Formula, Space group, System, Theory, Remark, Result, measured
Rb₃TlCu₂Nb₂O₂Te₆, P2₁, substitutional Sb impurity at the Te site, "the study of a defect (r2SCAN, against HSE06's band edges, with one trapped carrier's self-interaction removed)", -, dopant formation energy at mid-gap 1.33 eV, -
CsAgTe, C2/m, -, r2SCAN+rVV10, -, K_0 19 GPa, -
LiCu₆O₈, Fm-3m, -, r2SCAN meta-GGA, -, volume per atom 12 A^3/atom, -
LaInSe₂, R-3m, -, r2SCAN+rVV10, -, shear modulus G 20 GPa; modulus of elasticity in tension 50 GPa, -
Sr₃LuHfO₅N, Cc, (001) surface, r2SCAN meta-GGA, may be polar, surface formation energy 1.2 J m⁻², -
La2GaIrO6, P21/c, -, HSE06 hybrid DFT, -, calculated energy gap 3.1 eV, -
RaO, F-43m, -, r2SCAN+rVV10, -, shear modulus G 7 GPa; modulus of elasticity in tension 20 GPa, -
Ce₃(PO₄)₄, P1, -, r2SCAN+U, -, crystallographic density D_x 4.61 g/cm3; formation energy with respect to competing phases 28 meV atom⁻¹, -
CsFeGe₂O₆, I4₁/a, neutral O vacancy, r2SCAN+U, -, net magnetic moment of the vacancy supercell relative to the pristine supercell 0.00 μB, -
InGaF₆, R-3, -, HSE06 hybrid DFT, -, calculated E_g (direct) 7.13 eV, -
hexagonal delafossite CuScO₂, -, -, r2SCAN meta-GGA, -, K_0 150 GPa, -
La₃ThW₆O₂₄, P1, spin polarisation off, HSE06 hybrid DFT, -, crystallographic density D_x 6.90 g/cm3, -
Li₂Ni₂₃O₂₄, P2/m, -, r2SCAN meta-GGA, -, net spin moment 0.0 Bohr magnetons per atom, -
Na₃PO₄, P2₁3, -, HSE06 hybrid DFT, -, calculated E_g (direct) 5.62 eV, -
NbTc₄Ge₂, P4₂/mnm, -, r2SCAN meta-GGA, -, crystallographic density D_x 9.71 g/cm3; cohesive energy E_c 5.73 eV per atom; DOS at the Fermi level 0.60 per eV per atom, -
TiTa₂N₄, R-3m, -, r2SCAN meta-GGA, -, volume per atom 10 A^3/atom, -
Y₃O₃(OH)Se, R-3m, (0001) surface, band alignment in G0W0 (on r2SCAN's bands), -, G0W0 ionization potential of the most stable surface 3.43 eV; electron affinity χ at the G_0W_0 level -0.50 eV, -
rock-salt VC, Fm-3m, -, r2SCAN meta-GGA, -, volume per atom 9 A^3/atom, volume = 9.14 Å³/atom (diffraction)
LaTa₃O₉, Pnma, -, HSE06 hybrid DFT, -, calculated E_g (direct) 4.34 eV, -
Sr₄SnO₆, R-3c, neutral O vacancy, r2SCAN meta-GGA, -, net magnetic moment of the vacancy supercell relative to the pristine supercell 0.00 μB, -
Bi3Ga5O12, R3c, -, r2SCAN+rVV10, -, volume per atom 11 A^3/atom, -
CaGa₄, I4/mmm, -, r2SCAN meta-GGA, -, net spin moment 0.0 Bohr magnetons per atom, -
HoCoSi, Pnma, (101) surface, r2SCAN meta-GGA, -, r2SCAN energy change on adsorption of CH₄ without dissociation -0.29 eV, -
W₂ReRh₃, Pmma, -, "r2SCAN, from the Fermi surface", -, average plasma frequency ω_p 5.63 eV, -
B20 RuGe, -, elements: metals, r2SCAN meta-GGA, -, lowest energy change on exchanging the positions of two dissimilar atoms 2.65 eV, -
Li2Co2Ga3, I4/mmm, -, r2SCAN+rVV10, -, shear modulus G 41 GPa; modulus of elasticity in tension 97 GPa, -
Ge2MoN4, P63/mmc, -, HSE06 hybrid DFT, -, calculated energy gap 1.5 eV, -
NaBeN, Cmce, -, r2SCAN meta-GGA, -, ΔE_f -0.7 eV per atom, -
RhHg₂, P4/mmm, (111) surface, r2SCAN+rVV10, -, work function Φ 4.5 eV, -
Sr₃CuSbTe₂, P6₃/mmc, -, r2SCAN+rVV10, -, crystallographic density D_x 5.24 g/cm3; formation energy with respect to competing phases 12 meV atom⁻¹; cohesive energy E_c 4.05 eV per atom, -
CsAl₇O₂N₆, I-4m2, -, r2SCAN+rVV10, -, crystallographic density D_x 3.92 g/cm3; formation energy with respect to competing phases 114 meV atom⁻¹; cohesive energy E_c 5.70 eV per atom, -
γ-Si₃N₄, -, H in an interstitial position, r2SCAN meta-GGA, in a cell of 28 atoms, relaxation volume Ω_rel of an interstitial hydrogen atom 2.5 Å³, -